Simulation summary

Q: What does r2SCAN meta-GGA give for a (100) slab of tetragonal tantalum arsenide [#109] (5.2 Å slab)?
A: The avg. NN distance r_NN is 2.565 angstrom, the vertical distance between the film's topmost and bottommost nuclei is 3.760 angstrom and the smallest interatomic separation is 2.433 angstrom.

Task: estimate the r2SCAN meta-GGA result for an atomically thin sheet of Sn6TeSSe10 (remark: doubtful).
Answer: electron band mass 0.32 m_0

Q: What does revPBE give for a sheet of 1T-HfS2 [P-3m1] (2 layers)?
A: The E_vac − E_VBM is 6.30 eV.

Q: What does DFT (PBEsol) give for Hf substituting for Ta (6-fold site) in Ta2VN3 [P-6] (25% Hf)?
A: The electronic density of states near the Fermi level (within about 0.4 eV) is 0.188 states/eV per atom.

Q: What does DFT-LDA give for a (110) slab of B1 rubidium bromide (9.7 Å slab)?
A: The electron affinity is 1.34 eV.

Task: estimate the optB86b-vdW result for Sc3Al2InN6 [Cm].
Answer: hole effective mass m_h* harmonically averaged over directions 0.604 m_0

Q: What does DFT (PBE) give for the (110) surface of NaI [Fm-3m] (4.5 Å film)?
A: The E_vac − E_VBM is 5.80 eV.
As measured, NaI (Fm-3m) has an ionisation energy of 7.3 eV (photoemission threshold).

Q: What does PBE+D3(BJ) give for triclinic ReSSe [#2]?
A: The cell volume per atom is 18.9 Å3/atom.

Task: estimate the DFT (PBE) result for a neutral C monovacancy (v_C) (next to 2 V and 4 Zr) in tetragonal VZrC2 [#123] (+1.5% biaxial (001) strain, 32-atom supercell, elemental reference states) (remark: doubtful: it includes the strain energy of another functional's geometry).
Answer: ΔE_f 0.34 eV

Task: estimate the PBE+D3(BJ) result for an atomically thin sheet of monoclinic ordered InSe0.75S0.25 [#12] (layer number N = 1).
Answer: hole effective mass m_h* harmonically averaged over directions 4.021 m_0

Task: estimate the DFT-LDA result for Hf substituting for Ti (site 1 of 2) in Ti2IrPtSi4 [Pm] (under +1.5% of biaxial strain in the (100) plane (on the ordered crystal's own axes), 25% Hf).
Answer: electronic density of states near the Fermi level (within about 0.4 eV) 0.446 states/eV per atom

Q: What does DFT-LDA give for an atomically thin sheet of trigonal vanadium disulfide [#164] (3-layer)?
A: The E_vac − E_F is 5.78 eV.

Task: estimate the DFT-LDA result for an atomically thin sheet of monoclinic ordered Hf0.5Zr0.5Se2 [#12] (2-layer).
Answer: E_vac − E_VBM 5.66 eV

Task: estimate the DFT (PBEsol) result for YAl2Ge2 [P-3m1].
Answer: lattice parameter a 4.249 angstrom, cell parameter along the c axis 6.533 angstrom, volumetric mass density 4.685 g/cm^3, avg. NN distance r_NN 2.621 angstrom and smallest interatomic separation 2.535 angstrom
In the lab, it shows a = 4.205, c = 6.699 Å (diffraction).

Task: estimate the MACE-MPA-0 (machine-learned potential) result for a neutral O monovacancy (VO) (next to 2 Ge and 1 Ti) in orthorhombic Ti2HfGeO8 [#47] (36-atom supercell, referenced to the pure elements).
Answer: ΔE_f 3.31 eV

Task: estimate the DFT (PBEsol) result for a (0001) slab of hexagonal LiHg3 [#194] (12.0 Å slab) (remark: doubtful).
Answer: electronic density of states near the Fermi level (within about 0.2 eV) 0.423 states/eV per atom